crystal & space group & case & experiment & functional & remark & result \\
\hline
InSe (indium monoselenide) & #164 & - & InSe (3-layer polytype, R3m): bulk modulus 24 GPa (single crystal, single-crystal X-ray diffraction under pressure) & r2SCAN+rVV10 & - & bulk modulus 28 GPa \\
SrCaYBiO$_6$ & #2 & - & - & r2SCAN & - & bulk modulus 132 GPa \\
BeZnGe$_2$As$_4$ & #82 & - & - & r2SCAN & - & magnetic moment 0.00 μB per atom \\
HgZnO$_2$ & #166 & - & - & r2SCAN & - & volume 13.4 Å³ per atom \\
Sc$_2$BiSe & #194 & (10$\bar{1}$1) slab & - & r2SCAN & - & work function 4.07 eV \\
Ba$_8$Ti$_3$Nb$_4$O$_{24}$ & #164 & - & - & HSE06 & - & calculated band gap 3.51 eV \\
Sr3IrZn3 & Imm2 & - & - & r2SCAN & - & magnetic moment 0.00 μB per atom \\
CoSbS (cobalt antimony sulfide) & #198 & - & - & r2SCAN & - & formation energy -0.35 eV per atom \\
Fe6Ga2Al & P-3m1 & (01-16) surface & - & r2SCAN & perhaps lowered by a distortion & surface energy 1.69 J/m² \\
chalcopyrite silver gallium sulfide & - & - & density 4.58 g/cm³ & r2SCAN+rVV10 & - & density 4.73 g/cm³; energy above competing phases -61 meV/atom; cohesive energy 3.71 eV/atom \\
wurtzite gallium phosphide & - & - & GaP (sphalerite, F-43m): formation enthalpy -24.8 kcal/mol (298 K, from cell with red phosphorus, emf) & PBEsol & - & formation energy -0.40 eV per atom \\
jeppeite (potassium hexatitanate) & #12 & - & band gap 3.5 eV (powder) & HSE06 & - & calculated band gap 4.50 eV \\